Simulation summary

* trigonal CSi7 (P3m1): r2SCAN density of states within about 0.2 eV of the Fermi energy 0.072 states/eV per atom
* rhombohedral Hf4WC5 (R-3m): r2SCAN density of states within about 0.2 eV of the Fermi energy 0.179 states/eV per atom
* LuNi2B2C (I4/mmm): MS2 density of states within about 0.2 eV of the Fermi energy 0.471 states/eV per atom
* NbW2 (Fmmm): PBEsol density of states within about 0.2 eV of the Fermi energy 0.443 states/eV per atom, Fermi-surface average of vF 8.302 10⁵ m/s
* hexagonal TaNbC2 (P-6m2): PBE density of states within about 0.2 eV of the Fermi energy 0.413 states/eV per atom, Fermi-surface average of vF 6.403 10⁵ m/s
* hexagonal NbWTe4 (P-6m2), ε_[1-100] = +2.4%, uniaxial: rev-vdW-DF2 density of states within about 0.2 eV of the Fermi energy 0.564 states/eV per atom, total energy per atom referenced to zero strain 4.284 meV/atom, stress along the uniaxial loading direction (positive for tension) 2.341 GPa
* L10 NiPt (P4/mmm): r2SCAN density of states within about 0.2 eV of the Fermi energy 1.003 states/eV per atom, Fermi-surface average of vF 4.056 10⁵ m/s, spin polarisation in the vicinity of the Fermi level -63.11 %, largest on-site spin moment 0.961 Bohr magnetons [observed: Ni0.5Pt0.5 (alloy, Fm-3m): ordered moment = 0.28 μB (for Ni, magnetic diffuse neutron scattering)]
* PbMgS2 (P-6m2): LDA (remark: doubtful) density of states within about 0.2 eV of the Fermi energy 0.147 states/eV per atom
* rock-salt NbC (Fm-3m): r2SCAN density of states within about 0.2 eV of the Fermi energy 0.353 states/eV per atom, Fermi-surface average of vF 8.446 10⁵ m/s
* trigonal Mn3HgSTe3 (P3m1): PBEsol (remark: doubtful) density of states within about 0.2 eV of the Fermi energy 0.369 states/eV per atom
* trigonal TaPtS2Se2 (P-3m1), (0001) plane strained biaxially by -0.5%: PBE+D3(BJ) density of states within about 0.2 eV of the Fermi energy 0.336 states/eV per atom, total energy per atom referenced to zero strain 0.628 meV/atom, half-trace of the in-plane stress tensor (compression negative) -0.977 GPa
* hexagonal VCr2N3 (P-6m2): PBE density of states within about 0.2 eV of the Fermi energy 0.650 states/eV per atom
* orthorhombic FePtNi2 (Cmmm): r2SCAN density of states within about 0.2 eV of the Fermi energy 0.722 states/eV per atom, Fermi-surface average of vF 3.721 10⁵ m/s, spin polarisation in the vicinity of the Fermi level -56.51 %, largest on-site spin moment 3.202 Bohr magnetons
* C11b NbSi2 (I4/mmm): PBE density of states within about 0.2 eV of the Fermi energy 0.325 states/eV per atom, Fermi-surface average of vF 6.582 10⁵ m/s
* CoPt2NiGe4 (Pm): r2SCAN density of states within about 0.2 eV of the Fermi energy 0.355 states/eV per atom
* TiNbGe2Si2 (C2), +0.8% biaxial strain in the (100) plane: PBE density of states within about 0.2 eV of the Fermi energy 0.306 states/eV per atom, total energy per atom referenced to zero strain 1.858 meV/atom, half-trace of the in-plane stress tensor (compression negative) 2.514 GPa
* trigonal Ge2InGaTe5 (P3m1), (0001) plane strained biaxially by +0.75%: LDA (remark: doubtful) density of states within about 0.2 eV of the Fermi energy 0.331 states/eV per atom
* gamma-Nb4N3 (I4/mmm), +1% biaxial strain in the (001) plane: PW91 density of states within about 0.2 eV of the Fermi energy 0.411 states/eV per atom
* orthorhombic W2PtNi (Pmmm), (001) plane strained biaxially by +1%: PBE density of states within about 0.2 eV of the Fermi energy 0.822 states/eV per atom, Fermi-surface average of vF 3.482 10⁵ m/s, total energy per atom referenced to zero strain 5.201 meV/atom, half-trace of the in-plane stress tensor (compression negative) 5.546 GPa
* tetragonal TiAlN2 (I-42d): PBEsol density of states within about 0.2 eV of the Fermi energy 0.583 states/eV per atom
* tetragonal Fe2ZrSi2 (I4/mmm), +2.4% biaxial strain in (001), no Poisson relaxation: PBEsol density of states within about 0.2 eV of the Fermi energy 0.732 states/eV per atom, total energy per atom referenced to zero strain 18.91 meV/atom, half-trace of the in-plane stress tensor (compression negative) 9.248 GPa
* cubic TiNi4Al (F-43m): r2SCAN density of states within about 0.2 eV of the Fermi energy 0.793 states/eV per atom
* orthorhombic CoPdSbAs (Pmm2): PBEsol density of states within about 0.2 eV of the Fermi energy 0.569 states/eV per atom
* cubic In4CN3 (Pm-3m): SCAN density of states within about 0.2 eV of the Fermi energy 0.318 states/eV per atom
* monoclinic PtNi3Si4 (Pm): PBEsol density of states within about 0.2 eV of the Fermi energy 0.277 states/eV per atom
* TiPtSe2Te2, two-dimensional structure, uniaxial strain εxx = +1%, x ∥ shortest lattice vector: LDA density of states within about 0.2 eV of the Fermi energy 0.278 states/eV per atom
* monoclinic TaNb2CO2 (Cm): AM05 density of states within about 0.2 eV of the Fermi energy 0.497 states/eV per atom
* B2 HfRu (Pm-3m): RPBE density of states within about 0.2 eV of the Fermi energy 0.235 states/eV per atom, Fermi-surface average of vF 6.592 10⁵ m/s
* CuSn3O4 (P4mm), +3% biaxial strain in the (001) plane, other dimensions held: rev-vdW-DF2 density of states within about 0.2 eV of the Fermi energy 0.253 states/eV per atom, total energy per atom referenced to zero strain 17.32 meV/atom, half-trace of the in-plane stress tensor (compression negative) 5.427 GPa
* monoclinic Hf4PtSi3 (Pm), at the lattice parameters of Ti4PtSi3: PBE density of states within about 0.2 eV of the Fermi energy 0.534 states/eV per atom
* hexagonal TiReS2Te2 (P-6m2), 1 GPa: r2SCAN density of states within about 0.2 eV of the Fermi energy 0.563 states/eV per atom
* rhombohedral WNb4C5 (R-3m): r2SCAN+rVV10 density of states within about 0.2 eV of the Fermi energy 0.395 states/eV per atom